Simulation summary

orthorhombic BaSi2O2N2 [Pbcn, No. 60] was studied in HSE06, where its theoretical least direct gap equals 4.47 eV.

Within r²SCAN, TiP-type molybdenum monocarbide is found to have a bulk modulus of 349 GPa.

Within r²SCAN+rVV10, W3O4Cl8 [P2] is found to have a volume of 22 Å³ per atom.

Within r²SCAN+rVV10, Tl10Hg3Cl16 [I4/m] is found to have an energy of formation of -1.1 eV per atom.

Within r²SCAN, monoclinic cadmium metaborate [C2/c, No. 15] is found to have a bulk modulus of 88 GPa.

Within HSEsol, orthorhombic Cs2LiBi [Cmcm, No. 63] is found to have a theoretical least direct gap of 1.11 eV, a density of 4.56 g/cm³ and an energy above competing phases of 2 meV/atom.

Within r²SCAN, PrPtBi [F-43m] is found to have a volume of 27 Å³ per atom.

tetragonal CeIr4Al4 [P4/nmm, No. 129] was studied in r²SCAN, where its energy of formation equals -1.0 eV per atom.

orthorhombic Cs2AgBr4 [Cmmm, No. 65] (treated as non-magnetic) was studied in HSEsol, where its theoretical band gap equals 0.3 eV.

orthorhombic RbPt2B2 [Fddd, No. 70] was studied in r²SCAN, where its volume equals 17 Å³ per atom.

Within r²SCAN+rVV10, orthorhombic Cd2Fe2O5 [Ima2, No. 46] is found to have a largest atomic moment of 3.77 μB, a magnetisation of 0.00 T and a lead of parallel spins over the best other order of -299 meV per magnetic atom.

Within r²SCAN+U, TlCo3O6 [C2/m] is found to have an energy of formation of -1.1 eV per atom.

cubic Ni3Al7 [Im-3m, No. 229] was studied in r²SCAN, where its theoretical band gap equals 0.0 eV.

Within r²SCAN+rVV10, NaCl-type tin(II) selenide is found to have a density of 6.13 g/cm³, an energy above competing phases of 40 meV/atom, a cohesive energy of 3.52 eV/atom and a states at Fermi level of 0.01 per eV per atom. As measured, SnSe (Pnma) has a cohesive energy of 619 kJ/mol (heats of formation). As measured, SnSe (orthorhombic, Pnma) has a density of 6.18 g/cm³.

Within r²SCAN, cubic Ni3US4 [Pm-3n, No. 223] (treated as non-magnetic) is found to have a bulk modulus of 126 GPa.

Within r²SCAN, Ag5Zn2Fe3O10 [C2/m] (substrate: MgO(111)) is found to have a strain at the best simple match to MgO(111) of 15.3 % and a smallest cell that fits MgO(111) within 2% of 38 Å².

monoclinic Li2ReO3 [C2/m, No. 12] was studied in r²SCAN, where its volume equals 9 Å³ per atom. Measurements on Li2ReO3 (R3c) find a volume of 8.79 Å³/atom (diffraction).

Within r²SCAN, hexagonal NbFeB [P-62m, No. 189] is found to have a shear modulus of 170 GPa and a Young's modulus of 411 GPa.

tetragonal Cs3KCl4 [P4/mmm, No. 123] was studied in r²SCAN+rVV10, where its volume equals 35 Å³ per atom.

orthorhombic SiNH [Pca21, No. 29] was studied in PBE, where its net moment equals 0.0 μB per atom.

calcite-type iron(III) borate was studied in r²SCAN+U fit to orders, Monte Carlo, where its Néel temperature by the fit to orders equals 301 K. In the lab, it shows a Néel temperature of 348 K (single crystal, approximate).

Within PBE, hexagonal Sc6NiSbTe [P-6, No. 174] is found to have a net moment of 0.1 μB per atom.

Within r²SCAN+U, monoclinic Li4Fe3O8 [C2, No. 5] is found to have an energy of formation of -1.7 eV per atom.

GeVO4 [I41md] was studied in r²SCAN, where its density equals 5.44 g/cm³, its energy above competing phases equals 3 meV/atom and its cohesive energy equals 5.54 eV/atom.

Within r²SCAN, WTe2 [Pnma] is found to have a density of 8.72 g/cm³, an energy above competing phases of -66 meV/atom, a cohesive energy of 4.29 eV/atom and a states at Fermi level of 0.11 per eV per atom. In experiments on WTe2 (orthorhombic, Pmn21), the density is 9.43 g/cm³ (298 K).

Within r²SCAN+rVV10, monoclinic aluminum orthoniobate [C2/m, No. 12] is found to have a net moment of 0.0 μB per atom.

Within PBEsol+DMFT at 600 K with a fixed double counting, orthorhombic Na2CoS2 [Ibam, No. 72] (double counting: fixed, kelvin: 600) is found to have a magnetic ions' share of the states at the poorer edge of the gap by DMFT, taken as 0 if there is no gap or a wide band sets it of 0.0 %.

Within r²SCAN, cubic RbK2AlF6 [Fm-3m, No. 225] is found to have a net moment of 0.0 μB per atom.

The (11-21) surface of RuB [P63/mmc] was studied in r²SCAN, where its surface energy equals 2.8 J/m².

rhombohedral C3PN3 [R3m, No. 160] was studied in r²SCAN+D4, where its theoretical least direct gap equals 4.53 eV.

MoNi5Be4 [P4/mmm] was studied in r²SCAN, where its density equals 7.44 g/cm³, its energy above competing phases equals 3 meV/atom, its cohesive energy equals 4.78 eV/atom and its states at Fermi level equals 0.39 per eV per atom.

LiNbO3-type lithium osmate was studied in PBE, where its largest atomic moment equals 0.72 μB, its magnetisation equals 0.00 T, its size of the spin polarisation at Fermi level equals 0.0 % and its lead of parallel spins over the best other order equals -41 meV per magnetic atom.